DFT results

According to LDA, Rb2TiCl4Br2 (I4/mmm) (+2.4% biaxial strain in the (001) plane) has a lowest optical phonon at the zone centre (negative if imaginary) of 30.81 cm⁻¹. According to PET-OMAD-S (machine-learned potential), BaS2 (I4/mcm) has a volume of 27 Å³/atom. When BaS2 (C2/c) is measured, the volume is 29.04 Å³/atom (diffraction). According to r2SCAN, orthorhombic sodium sulfide Na2S (Pnma, orthorhombic) has a volume of 21 Å³/atom. Experiment gives Na2S (Fm-3m) a volume of 23.39 Å³/atom (diffraction). According to HSE06, tetragonal Hf-In-Tl compound HfIn2Tl (I-4m2, tetragonal) has a lowest optical phonon at the zone centre (negative if imaginary) of 49.48 cm⁻¹. At the r2SCAN+rVV10 level, cubic calcium hafnium oxide Ca6HfO8 (Fm-3m, cubic) shows a volume of 14 Å³/atom. At the r2SCAN level, monoclinic tantalum tungsten boride TaWB2 (C2, monoclinic) shows a calculated band gap of 0.0 eV. At the LAK level, cubic Na3SbS4 (P-43m, cubic) (remark: doubtful) shows a hole mass (harmonic mean over directions) of 2.732 m_e. At the PBEsol level, tetragonal Ti-Cr-Ir compound TiCrIr6 (P4/mmm, tetragonal) shows a density of states within about 0.4 eV of the Fermi level of 0.725 states/eV per atom, a spin polarisation near the Fermi level of 21.12 %, a shear modulus (Hill average) of 219.9 GPa, a Young's modulus (Hill average) of 542.6 GPa, an elastic constant C11 of 660.0 GPa and an elastic constant C12 of 121.8 GPa. According to PET-MAD-S 1.6 (machine-learned potential), orthorhombic Si2CSn (Fmm2, orthorhombic) (+1.2% (001) biaxial strain) has an energy relative to the unstrained cell of 3.415 meV/atom and a mean in-plane stress, positive in tension of 2.412 GPa. According to PET-OMat-S+D3(BJ) (machine-learned potential), rhombohedral LiSbSe2 (R-3m, rhombohedral) has a volume of 22 Å³/atom. At the MACE-MPA-0 (machine-learned potential) level, rhombohedral BaB2GeO6 (R-3, rhombohedral) (+1.5% axial strain in the [0001] direction) shows an energy relative to the unstrained cell of 0.584 meV/atom and a uniaxial stress, positive in tension of 1.041 GPa. According to r2SCAN, Sr2Ag2PAs (P-6m2) has a volume of 24 Å³/atom. According to r2SCAN+SOC, hexagonal magnesium iridium rhodium silicide Mg3Ir2RhSi3 (P-62m, hexagonal) has a density of states within about 0.2 eV of the Fermi level of 0.415 states/eV per atom. At the MACE-MPA-0 (machine-learned potential) level, rhombohedral ordered Si2.5Ge1.5C (R3m, rhombohedral) shows a shear modulus (Hill average) of 32.20 GPa, a Young's modulus (Hill average) of 85.00 GPa, an elastic constant C11 of 95.88 GPa, an elastic constant C12 of 48.67 GPa, an elastic constant C13 of 66.51 GPa and an elastic constant C33 of 212.6 GPa. At the optPBE-vdW level, tetragonal Ti-Zn compound Ti4Zn (I4/mmm, tetragonal) shows a volume of 17 Å³/atom. At the PBE0 level, Hf2TiSiC4 (P3m1) shows a calculated band gap of 2.3 eV. According to PBEsol, tetragonal LaLuCu2O2Te2 (P4mm, tetragonal) has a volume of 19 Å³/atom. According to r2SCAN+rVV10+SOC, orthorhombic ordered PbS0.4Se0.6 (Immm, orthorhombic) (remark: doubtful: it includes the strain energy of another functional's geometry) has a formation energy of -0.6 eV/atom. At the DD-r2SCANH level, r-BN (R3m) (at 3 GPa) shows a calculated band gap of 6.1 eV. In the lab, BN (3-layer polytype, R3m) at ambient pressure shows an optical gap of 5.95 eV (8 K, micro-photoluminescence). At the PBEsol level, Ga3Al2N4Sb (R3m) (remark: doubtful) shows a density of states within about 0.2 eV of the Fermi level of 0.139 states/eV per atom. At the PBEsol+SOC level, rhombohedral hafnium niobium carbide HfNbC2 (R3m, rhombohedral) (in the unit cell of TiNbC2) shows a density of states within about 0.2 eV of the Fermi level of 0.448 states/eV per atom and a mean Fermi velocity of 3.273 10⁵ m/s. According to HSE06, orthorhombic manganese iron boride MnFeB2 (Amm2, orthorhombic) has a volume of 9 Å³/atom. According to revTPSS, YTi2N3 (I4/mmm) (at 6 GPa) has a volume of 11 Å³/atom. At the r2SCAN level, L11 PtCu (R-3m) shows a density of states within about 0.2 eV of the Fermi level of 0.392 states/eV per atom and a mean Fermi velocity of 7.971 10⁵ m/s.